Simulation summary

BiPSe4 [Cm] | PET-OMat-S (machine-learned potential) (remark: without LO-TO splitting) | highest phonon wavenumber at q = 0 (without LO–TO splitting) 373 1/cm
Ge2C [P-3m1] | PBE (remark: without LO-TO splitting) | highest phonon wavenumber at q = 0 (without LO–TO splitting) 620 1/cm
Bi4O4SeTe [C2/m] | MACE-MPA-0 (machine-learned potential) (remark: without LO-TO splitting) | highest phonon wavenumber at q = 0 (without LO–TO splitting) 412 1/cm
ordered Al0.75Ga0.25P [Cm] | PBEsol (remark: without LO-TO splitting) | highest phonon wavenumber at q = 0 (without LO–TO splitting) 434 1/cm
glaserite-type K3NaO8Se2, +1.5% uniaxial strain parallel to [1-100] | r2SCAN (remark: without LO-TO splitting) | highest phonon wavenumber at q = 0 (without LO–TO splitting) 929 1/cm
AgAl5 [C2/m] | PBE (remark: without LO-TO splitting) | highest phonon wavenumber at q = 0 (without LO–TO splitting) 318 1/cm
GeSb2Se2Te2 [Imm2] | SevenNet-l3i5 (machine-learned potential) (remark: without LO-TO splitting) | highest phonon wavenumber at q = 0 (without LO–TO splitting) 182 1/cm
2H-silver gallium oxide | PBE (remark: without LO-TO splitting) | highest phonon wavenumber at q = 0 (without LO–TO splitting) 652 1/cm; vs expt.: AgGaO2 (3-layer polytype, R-3m): highest zone-centre phonon 674 cm⁻¹ (powder, Raman)
ordered Ge0.5Sn0.5Se2, freestanding sheet | PET-OMAD-S (machine-learned potential) (remark: without LO-TO splitting) | highest phonon wavenumber at q = 0 (without LO–TO splitting) 271 1/cm
aluminum phosphide, freestanding sheet | r2SCAN (remark: without LO-TO splitting) | highest phonon wavenumber at q = 0 (without LO–TO splitting) 540 1/cm
Be3O4Zn [I-42m], (001) plane strained biaxially by +1.5% | PBEsol (remark: without LO-TO splitting) | highest phonon wavenumber at q = 0 (without LO–TO splitting) 768 1/cm
As2Ga3N [I-4m2] | PBE+D3 (remark: without LO-TO splitting) | highest phonon wavenumber at q = 0 (without LO–TO splitting) 433 1/cm
indium phosphide, under biaxial strain of -4.5% in the (001) plane, other dimensions fixed | LDA (remark: without LO-TO splitting) | highest phonon wavenumber at q = 0 (without LO–TO splitting) 352 1/cm; vs expt.: unstrained InP (zinc blende (B3), F-43m): highest zone-centre phonon 306.9 cm⁻¹ (confocal micro-Raman)
ordered W0.5Mo0.5Se2 [P-6m2] | rev-vdW-DF2 (remark: without LO-TO splitting) | highest phonon wavenumber at q = 0 (without LO–TO splitting) 343 1/cm
Ni3Pd [Fm-3m], P = 4 GPa | MEAM (force field) (remark: without LO-TO splitting) | highest phonon wavenumber at q = 0 (without LO–TO splitting) 285 1/cm
HfNb3 [P4/mmm] | AM05 (remark: without LO-TO splitting) | highest phonon wavenumber at q = 0 (without LO–TO splitting) 205 1/cm
Br3Cl3Cs2Pb2 [Cm] | MACE-MPA-0 (machine-learned potential) (remark: without LO-TO splitting) | highest phonon wavenumber at q = 0 (without LO–TO splitting) 225 1/cm
ordered HgS0.5Se0.5 [R-3m] | PBE (remark: without LO-TO splitting) | highest phonon wavenumber at q = 0 (without LO–TO splitting) 171 1/cm
PbSe3Sn2 [P-3m1] | SevenNet-l3i5 (machine-learned potential) (remark: without LO-TO splitting) | highest phonon wavenumber at q = 0 (without LO–TO splitting) 153 1/cm
Ru2Ni6GeSi3 [Pm] | SevenNet-l3i5 (machine-learned potential) (remark: without LO-TO splitting) | highest phonon wavenumber at q = 0 (without LO–TO splitting) 393 1/cm
Co3PdSi8 [Pmmm] | GFN1-xTB (tight binding) (remark: without LO-TO splitting) | highest phonon wavenumber at q = 0 (without LO–TO splitting) 392 1/cm
Cd2HgS3 [I-4m2] | PBEsol (remark: without LO-TO splitting) | highest phonon wavenumber at q = 0 (without LO–TO splitting) 282 1/cm
TaP [P-6m2], +1.2% biaxial strain in the (0001) plane | LDA (remark: without LO-TO splitting) | highest phonon wavenumber at q = 0 (without LO–TO splitting) 369 1/cm; vs expt.: unstrained TaP (non-centrosymmetric body-centred tetragonal (NbAs type), I41md): highest zone-centre phonon 410.9 cm⁻¹ (single crystal, 300 K, polarized micro-Raman)
AlGaIn2O6 [R3] | PBE (remark: without LO-TO splitting) | highest phonon wavenumber at q = 0 (without LO–TO splitting) 629 1/cm
ordered InSe0.5S0.5 [R3m], +0.75% uniaxial strain parallel to [0001] | PBE+D3(BJ) (remark: without LO-TO splitting) | highest phonon wavenumber at q = 0 (without LO–TO splitting) 262 1/cm
ClHgNZn [P3m1], using the CdZnNCl cell parameters | PET-OMat-S+D3(BJ) (machine-learned potential) (remark: without LO-TO splitting) | highest phonon wavenumber at q = 0 (without LO–TO splitting) 562 1/cm
Hf3InN4 [Pm-3m] | PBE (remark: without LO-TO splitting) | highest phonon wavenumber at q = 0 (without LO–TO splitting) 458 1/cm
InSSbTe2 [Pm] | MACE-MPA-0 (machine-learned potential) (remark: without LO-TO splitting) | highest phonon wavenumber at q = 0 (without LO–TO splitting) 218 1/cm
ClInLiP [R3m], P = 2 GPa | CHGNet 0.3.0+D3(BJ) (machine-learned potential) (remark: without LO-TO splitting) | highest phonon wavenumber at q = 0 (without LO–TO splitting) 250 1/cm
AuNaTe [P63/mmc], -1% uniaxial strain parallel to [0001] | PBE (remark: without LO-TO splitting) | highest phonon wavenumber at q = 0 (without LO–TO splitting) 133 1/cm
trigonal tellurium | WC (remark: without LO-TO splitting) | highest phonon wavenumber at q = 0 (without LO–TO splitting) 124 1/cm; vs expt.: highest zone-centre phonon 142 cm⁻¹ (Raman)
B2InN3 [Cmc21], (100) plane strained biaxially by -1.5% | PET-OMAD-S (machine-learned potential) (remark: without LO-TO splitting) | highest phonon wavenumber at q = 0 (without LO–TO splitting) 1064 1/cm